Computed values

At the DFT-LDA level, BaCaCdAs₂ [Cmc2₁, no. 36] shows a calculated direct band gap of 0.607 eV.
According to PBEsol+D3, Rb₄OBr₂ (100) [I4/mmm, no. 139] (slab thickness = 8.1 Å) has a calculated direct band gap of 0.603 eV.
According to r2SCAN meta-GGA, beta-strontium hafnium sulfide has a calculated direct band gap of 1.812 eV.
Experimentally, GaP (wurtzite, P63mc) has a band gap of 2.13 eV (nanostructure, 4 K). At the GGA-PBEsol level, wurtzite gallium(III) phosphide (112̄0) [P6₃mc, no. 186] (slab thickness = 7.7 Å) shows a calculated direct band gap of 1.818 eV.
According to PBEsol+D3(BJ), the (110) surface of Li2O [Fm-3m] (14.6 Å film) has a calculated direct band gap of 3.603 eV.
At the DFT-LDA level, MgPbF₆ [R3̄, no. 148] shows a calculated direct band gap of 3.267 eV.
According to r2SCAN+D4, the (11-20) surface of Ba2AuN [R-3m] (18.0 Å film) has a calculated direct band gap of 0.736 eV.
At the HISS+SOC level, Ba₂MgAsSb (100) [Cmc2₁, no. 36] (slab thickness = 9.5 Å) shows a calculated direct band gap of 1.319 eV.
According to HSE06 hybrid DFT, Mg₃Bi₂ (magnesium bismuthide) [R3̄c, no. 167] (remark: doubtful: the gap is so narrow that the bands may be crossed or inverted) has a calculated direct band gap of 0.109 eV.
At the mTASK level, NbOBr₂ (niobium oxide dibromide) [C2, no. 5] shows a calculated direct band gap of 1.715 eV.
According to rVV10, a sheet of GaSBr [Pmn21] (2 layers) has a calculated direct band gap of 1.824 eV.
According to HSE06 hybrid DFT, BiAsS3 [Pnma] has a calculated direct band gap of 1.644 eV.
According to HSE06 hybrid DFT, a (112̄0)-cut slab of HgAsP (slab thickness of about 9 Å, indexed in the ordered cell, P atoms nearest the surface replaced with N) has a calculated direct band gap of 0.764 eV.
At the HSE06 hybrid DFT level, ZnSnAsSb (010) [Cc, no. 9] (slab thickness = 8.6 Å) shows a calculated direct band gap of 1.299 eV.
According to r2SCAN+D3(BJ), Y₃Sc₂InN₆ (100) [C2/m, no. 12] (slab thickness = 10.0 Å) has a calculated direct band gap of 1.145 eV.
According to HSE06 hybrid DFT, InAl₃P₄ (010) [Cm, no. 8] (slab thickness = 5.9 Å) has a calculated direct band gap of 2.004 eV.